Computed values

Compound; Symmetry; Theory; Theoretical energy gap [eV]; observed
RbOH; Pnma; HSE; 5.32; -
Ba2ZrTiO6; Fm-3m; HSE; 3.89; Ba2ZrTiO6 (alloy, Pm-3m): band gap 3.3 eV (diffuse reflectance)
LiSi11BO24; C2; DD-r2SCANH; 9.70; -
famatinite Cu3SbS4; -; r²SCAN; 0.00; band gap 0.74 eV (famatinite, 298 K)
tetragonal BiOI; P4/nmm; HSE; 2.32; band gap 1.9 eV (tetragonal, powder, UV-vis diffuse reflectance)
kyawthuite (BiSbO4); -; HSE; 4.04; -
Ac8(AsO3)7(AsO4); Pm; r²SCAN; 3.52; -
InCrO4Cl; P4/n; HSE; 3.53; -
Y2Se3; Fddd; HSE; 2.07; -
Na2SnTe2; Pnma; HSE; 1.42; -
ReO3-type AlF3; -; HSE; 10.17; AlF3 (R-3c): band gap 11.0 eV (approximate value)
AsOCl; P4/nmm; HSE; 2.64; -
Ag2Au3S5; C2/m; HSE; 1.10; -
CaI2; P-3m1; rev-vdW-DF2; 3.38; band gap 6.0 eV
AcAlO3; Pm-3m; GW (G0W0 from r2SCAN); 6.24; -
K3AlO3; C2/m; HSE; 4.60; -